{"compound": "ordered In₀.₇₅Ga₀.₂₅As", "space_group": "No. 25", "method": "MACE-MPA-0 (machine-learned potential)", "remark": "without LO-TO splitting", "ω_max(Γ) [cm⁻¹]": 228}
{"compound": "hexagonal zinc telluride", "space_group": "No. 186", "system": "biaxially strained by -2.4% in the (101̄0) plane", "method": "PBEsol", "mean atomic volume [Å3/atom]": 27.1, "expt.": "unstrained ZnTe (P63mc): volume = 27.59 Å³/atom (diffraction)"}
{"compound": "Al₂RuCu", "space_group": "No. 225", "method": "BEEF-vdW", "mean atomic volume [Å3/atom]": 13.5}
{"compound": "CdZnSnSe₄", "space_group": "No. 82", "method": "HSE06", "calculated bandgap [eV]": 1.82}
{"compound": "PdAuIn2", "space_group": "Fm-3m", "method": "LDA", "remark": "without LO-TO splitting", "ω_max(Γ) [cm⁻¹]": 133}
{"compound": "TiTaSi3C5", "space_group": "P3m1", "method": "r2SCAN", "N(E) within ~0.2 eV of EF [states/eV per atom]": 0.383}
{"compound": "In₂PbCl₆", "space_group": "No. 146", "method": "r2SCAN", "mean atomic volume [Å3/atom]": 29.1}
{"compound": "TiIr₂Al", "space_group": "No. 139", "method": "PBEsol", "orientation-averaged ρλ product [10⁻¹⁶ Ω m²]": 15.75, "basal-plane ρλ [10⁻¹⁶ Ω m²]": 202.0, "ρλ along the c-axis [10⁻¹⁶ Ω m²]": 5.537, "ν_VRH": 0.283, "polycrystalline longitudinal sound velocity [km/s]": 5.579, "shear sound speed (polycrystalline) [km/s]": 3.068}
{"compound": "LaCuAl2Ga", "space_group": "I4mm", "system": "+3% biaxial strain in the (001) plane, other dimensions held", "method": "r2SCAN", "N(E) within ~0.2 eV of EF [states/eV per atom]": 0.291, "E_strain [meV/atom]": 19.72, "average in-plane stress (tensile positive) [GPa]": 5.123}
{"compound": "CrMn2Pd", "space_group": "Fm-3m", "method": "PBEsol", "remark": "doubtful", "formation energy per atom [eV per atom]": 0.13}
{"compound": "Ag₂CdSiSe₄", "space_group": "No. 121", "system": "+0.5% [001] uniaxial strain", "method": "HSE06", "mean atomic volume [Å3/atom]": 26.0}
{"compound": "ordered SiS₀.₅Te₁.₅", "space_group": "No. 8", "method": "vdW-DF2", "mean atomic volume [Å3/atom]": 37.3}
{"compound": "wurtzite InP", "space_group": "P63mc", "method": "r2SCAN", "Hill-averaged shear modulus GH [GPa]": 34.26, "Hill Young's modulus EH [GPa]": 87.88, "E − EZB [meV/atom]": 5.06, "ν_VRH": 0.283, "Vickers hardness (empirical model) [GPa]": 5.173, "expt.": "InP (F-43m): shear modulus = 34 GPa, Young's modulus = 86 GPa, Poisson's ratio = 0.36; InP (zincblende, F-43m): Knoop hardness = 535 kgf/mm² (300 K)"}
{"compound": "Al₂SnSe", "space_group": "No. 122", "method": "r2SCAN+D3(BJ)", "remark": "without LO-TO splitting", "ω_max(Γ) [cm⁻¹]": 352}
{"compound": "YNb₂Ru₃", "space_group": "No. 123", "method": "PBEsol", "lowest ω_opt(Γ) (< 0 if imaginary) [cm⁻¹]": 75.08, "ab-plane electron-phonon resistivity at room temperature [μΩ cm]": 64.64, "phonon-limited resistivity along the c axis at room temperature [μΩ cm]": 71.48, "electron-phonon coupling strength λ": 1.015, "electronic MFP λe (T = 300 K) [nm]": 3.330}
{"compound": "TiRh₂Ge₂", "space_group": "No. 139", "method": "PET-OMat-S (machine-learned potential)", "remark": "without LO-TO splitting", "ω_max(Γ) [cm⁻¹]": 325}
{"compound": "CsMgZn3As3", "space_group": "Pmm2", "method": "MACE-MPA-0 (machine-learned potential)", "mean atomic volume [Å3/atom]": 25.0}
{"compound": "Rb2AgIrCl6", "space_group": "I4/m", "method": "PET-MAD-S 1.6 (machine-learned potential)", "elastic stiffness c44 [GPa]": 5.07, "ν_VRH": 0.407, "polycrystalline longitudinal sound velocity [km/s]": 3.126, "shear sound speed (polycrystalline) [km/s]": 1.238, "Debye temperature (elastic) [K]": 141.4}
{"compound": "Ni₅In", "space_group": "No. 65", "method": "r2SCAN-L", "N(E) within ~0.2 eV of EF [states/eV per atom]": 1.154, "spin polarization near the Fermi level [%]": -56.51, "maximum spin magnetic moment on a single atom [μ_B]": 0.418}
{"compound": "AuLaO₂", "space_group": "No. 194", "method": "LDA", "remark": "doubtful: it includes the strain energy of another functional's geometry", "formation energy per atom [eV per atom]": -1.98}
{"compound": "YAlF₆", "space_group": "No. 225", "system": "biaxially strained by -3% in the (001) plane", "method": "BLYP", "lowest ω_opt(Γ) (< 0 if imaginary) [cm⁻¹]": -101.1, "average ε∞": 1.945, "n∞ (orientational average)": 1.395, "signed birefringence (nε − nω)": 0.005}
{"compound": "LiO₈", "space_group": "No. 2", "method": "rVV10", "compression modulus [GPa]": 37}
{"compound": "Nb₂Te", "space_group": "No. 129", "method": "LDA", "N(E) within ~0.4 eV of EF [states/eV per atom]": 0.691}
{"compound": "ScHfTi₄", "space_group": "No. 174", "method": "HSE06", "compression modulus [GPa]": 106}
{"compound": "CsRbAg2S2", "space_group": "P4mm", "method": "r2SCAN", "remark": "without LO-TO splitting", "ω_max(Γ) [cm⁻¹]": 213}
{"compound": "scheelite zirconium orthogermanate", "system": "biaxially strained by -1.6% in the (100) plane", "method": "r2SCAN", "lowest ω_opt(Γ) (< 0 if imaginary) [cm⁻¹]": 171.3}
{"compound": "ordered Ga₀.₅Al₀.₅P", "space_group": "No. 156", "method": "PET-OMAD-S (machine-learned potential)", "κl,avg (300 K) [W/m·K]": 43.52, "lattice thermal conductivity perpendicular to the c axis at room temperature [W/m·K]": 46.71, "κL along the c axis at room temperature [W/m·K]": 37.13, "average κL at room temperature (isotopically pure) [W/m·K]": 44.49}
{"compound": "Rb₂KTlI₄", "space_group": "No. 10", "method": "PET-MAD-S 1.6 (machine-learned potential)", "lowest ω_opt(Γ) (< 0 if imaginary) [cm⁻¹]": 23.22}
{"compound": "Pt4AgTiCu4", "space_group": "Pmmm", "system": "-3% biaxial strain in the (100) plane", "method": "r2SCAN", "cell parameter a [Å]": 2.951, "b-axis length [Å]": 3.461, "c-axis length [Å]": 13.49, "density [g/cm³]": 14.35, "mean nearest-neighbor separation [Å]": 2.619, "shortest Pt nearest-neighbour distance [Å]": 2.612}
{"compound": "TiCu₂Ga", "space_group": "No. 194", "method": "rev-vdW-DF2", "N(E) within ~0.2 eV of EF [states/eV per atom]": 0.499}
{"compound": "HfNbSn₂S₄Se₄", "space_group": "No. 2", "method": "rev-vdW-DF2", "remark": "doubtful: it includes the strain energy of another functional's geometry", "E_mix (ref. HfSnS₂Se₂ and NbSnS₂Se₂, both C2/m) [meV/atom]": -0.040}
{"compound": "alpha-oxygen", "space_group": "No. 12", "system": "external pressure of 6 GPa", "method": "r2SCAN+D3(BJ)", "lowest ω_opt(Γ) (< 0 if imaginary) [cm⁻¹]": 49.56}